Simulation summary

formula & symmetry & case & functional & remark & result & measured \\
\hline
NbHf$_{2}$Te$_{6}$ & P-31m, No. 162 & - & HSE06+D3(BJ) & - & bulk modulus K 43 GPa & - \\
Fe$_{4}$RuV & F-43m, No. 216 & constrained to the TaRuFe$_{4}$ lattice & PBEsol & doubtful & lowest zone-centre optic mode frequency (negative when imaginary) 115.5 1/cm & - \\
Ta2Ru & P-3m1 & - & r2SCAN & - & length of lattice vector a 4.522 Å; unit cell dimension c 5.527 Å; density 15.71 g/cm³; avg. NN distance r$_{NN}$ 2.735 Å & - \\
MnP-type PdSi & Pnma & - & r2SCAN-L & - & V/N 15.0 Å³ per atom & volume = 14.65 Å³/atom (diffraction) \\
ScSrNaF$_{6}$ & P312, No. 149 & - & r2SCAN & doubtful: two programs disagree under PBEsol; without LO-TO splitting & highest-frequency Γ mode without LO–TO splitting 506 1/cm & - \\
Ga$_{3}$SbAs$_{2}$ & I-4m2, No. 119 & - & r2SCANh & - & computed minimum direct band gap 0.934 eV & - \\
SnCu$_{2}$MgSe$_{3}$Te & Cm, No. 8 & - & HSE06 & - & E$_{f}$ -0.60 eV per atom & - \\
ZnAgCu$_{2}$ & P4/mmm, No. 123 & - & LDA & - & V/N 12.7 Å³ per atom & - \\
InAgTe$_{2}$ & I-42m, No. 121 & - & PBEsol & - & shear modulus (VRH average) 5.53 GPa; Young's modulus (Voigt–Reuss–Hill average) 14.98 GPa; elastic stiffness c11 34.13 GPa; elastic stiffness c12 29.23 GPa; elastic stiffness c13 7.54 GPa; elastic stiffness c33 17.96 GPa & - \\
ScLiSTe & P3m1, No. 156 & - & r2SCAN & - & E$_{f}$ -1.66 eV per atom & - \\
Ga5In2As4Sb3 & R3m & - & r2SCAN+D4+SOC & - & E$_{f}$ -0.28 eV per atom & - \\
Ca$_{2}$C$_{4}$N$_{4}$SeS$_{3}$ & P1, No. 1 & - & HSE06 & - & density 2.337 g/cm³; avg. NN distance r$_{NN}$ 1.506 Å; length of lattice vector a 6.014 Å; b-axis lattice constant 6.003 Å; unit cell dimension c 7.843 Å; mean nearest-neighbour distance of S 1.620 Å & - \\
Pd$_{5}$Mg & Cmmm, No. 65 & - & r2SCAN & - & lowest zone-centre optic mode frequency (negative when imaginary) 115.8 1/cm & - \\
calcite-type ZnCO$_{3}$ & - & - & HSE06 & - & computed minimum direct band gap 6.815 eV & - \\
AgSr$_{2}$O$_{4}$ & I4/mmm, No. 139 & - & LDA & - & V/N 14.0 Å³ per atom & - \\
Al$_{2}$BAs$_{3}$ & P3m1, No. 156 & - & HSE06 & - & computed bandgap energy 1.21 eV & - \\